DFT results

| Crystal | Symmetry | System | experiment | Method | Atomic volume [A^3/atom] |
|---|---|---|---|---|---|
| Al | Fmmm | - | Al (Fm-3m): volume = 16.60 Å³/atom (diffraction) | PET-OMat-S (machine-learned potential) | 18.6 |
| La3AlO6 | P3m1 | - | - | DFT-PBE | 14.9 |
| CaBGeN | P4/nmm | - | - | MACE-MPA-0 (machine-learned potential) | 13.8 |
| 10H-ZnS | P63mc | started as P63mc (form 1) | volume = 19.76 Å³/atom (10-layer polytype, diffraction) | Stillinger-Weber (force field) | 19.7 |
| In5Bi3 | I4/mcm | - | - | PET-OMat-S (machine-learned potential) | 29.9 |
| MgAl | Fd-3m | - | - | EAM (force field) | 19.3 |
| cubic BN | - | -2.4% [110] uniaxial strain | unstrained BN (F-43m): volume = 5.91 Å³/atom (diffraction) | DFT-r2SCAN | 5.8 |
| ordered SnS0.5Se0.5 | P2_1/m | - | - | rev-vdW-DF2 | 25.9 |